Calculated properties

| Compound | Symmetry | Case | lab value | Method | E$_{f}$ [eV/atom] |
|---|---|---|---|---|---|
| NaLiS | P4/nmm | - | - | r2SCAN | -1.40 |
| Co$_{5}$TaSc$_{2}$B$_{2}$ | P4/mbm, #127 | - | - | revTPSS | -0.53 |
| AgIn3Sb2Te2 | P-4m2 | - | - | r2SCAN+rVV10 | -0.26 |
| CoW | P6$_{3}$/mmc, #194 | - | - | PBEsol | -0.04 |
| tungstia | R3c, #161 | - | WO3 (monoclinic, P21/c): formation enthalpy -842.7 kJ/mol (298 K) | r2SCAN+rVV10 | -2.32 |
| Al$_{5}$Ni$_{3}$Hf$_{2}$ | Fm$\bar{3}$m, #225 | - | - | r2SCAN | -0.48 |
| double perovskite TaNdSr$_{2}$O$_{6}$ | - | - | - | r2SCAN | -3.37 |
| HgSnSe | C2/m | - | - | r2SCAN | -0.27 |
| Al2SnTe | I-42d | - | - | r2SCAN+rVV10 | -0.14 |
| SmCu2Ga2 | I4/mmm | - | - | r2SCAN | -0.49 |
| Ra$_{5}$Si$_{2}$N$_{6}$ | P2$_{1}$2$_{1}$2$_{1}$, #19 | - | - | r2SCAN | -0.90 |
| Pt$_{48}$Ta$_{8}$Y$_{8}$O | I4mm, #107 | no spin | - | r2SCAN | -0.86 |
| Fe$_{5}$B$_{2}$ | Cmmm, #65 | - | - | r2SCAN | -0.19 |
| AgZn2GaS4 | I-42m | - | - | r2SCAN | -0.80 |
| Ruddlesden-Popper barium orthoplumbate | - | - | - | r2SCAN+rVV10 | -2.28 |
| GaY | R$\bar{3}$m, #166 | - | GaY (Cmcm): formation enthalpy -140 kJ/mol (powder, high-temperature direct synthesis calorimetry) | r2SCAN+rVV10 | -0.49 |